compound  symmetry  system  theory  remark  result  experimental value
Fe₁₃Si₂  C2/m  -  HSEsol  -  magnetic moment 2.30 μB/atom  -
Cd₂SeTe(110) surface  Pmc2₁  d_slab = 11.5 Å  vdW-DF3-opt1  doubtful: it includes the strain energy of another functional's geometry  surface energy 0.34 J/m2  -
MoWTa₂Se₈  P1  -  r²SCAN+rVV10  -  density of states within about 0.4 eV of the Fermi level 0.456 states/eV per atom  -
Ga₂Mg₃O₆  R3m  -  DFT-PBEsol  -  calculated widest gap near the Fermi level 2.520 eV; calculated gap between filled and empty levels 2.520 eV  -
SnNi₂Ce₂(010) surface  Immm  d_slab = 8.6 Å  DFT-PBEsol  -  calculated band gap 0.00 eV  -
Ag8Cu  P-1  (001) surface, 12.2 Å film  optB88-vdW  -  density of states within about 0.2 eV of the Fermi level 0.260 states/eV per atom  -
OsClBr₃  Cc  Nb dopant on an Os site, 1 out of 6  MACE-MPA-0 (machine-learned potential)  doubtful: it includes the strain energy of another functional's geometry  substitution energy -3.85 eV  -
Pd₂LaGeSb(110) surface  P4/nmm  d_slab = 6.7 Å  r²SCAN+SOC  doubtful: it includes the strain energy of another functional's geometry  surface energy 1.15 J/m2  -
HfBi₂SrO₆  R3  -  DFT-HSE06  -  calculated widest gap near the Fermi level 4.273 eV; calculated gap between filled and empty levels 4.273 eV  -
Sr8N4O  F-43m  -  DFT-HSE06  -  calculated band gap 0.86 eV  -
Al6PAs5  C222  -  DFT-HSE06  -  calculated widest gap near the Fermi level 2.027 eV; calculated gap between filled and empty levels 2.027 eV  -
Rh₃Cr  Pm-3m  -  DFT-PBEsol  -  net spin moment of the cell 4.573 μB; largest spin moment on one atom 1.679 μB  -
kaliochalcite (KH₃Cu₂S₂O₁₀)  -  -  EV93  -  largest spin moment on one atom 0.669 μB  -
gamma-indium(II) selenide  -  Ta dopant on an In site (site 2 of 2), 1 out of 14  DFT (LDA)  -  net spin moment of the cell 1.998 μB; largest spin moment on one atom 0.980 μB  -
monteponite (cadmium monoxide)  -  -  mBEEF  doubtful: the gap is so narrow that the bands may be crossed or inverted  calculated band gap 0.14 eV  band gap 0.8 eV
Ir₂Y  P6₃/mmc  Ta dopant on an Y site, 25% Ta doping  DFT-r2SCAN  -  density of states within about 0.4 eV of the Fermi level 0.644 states/eV per atom  -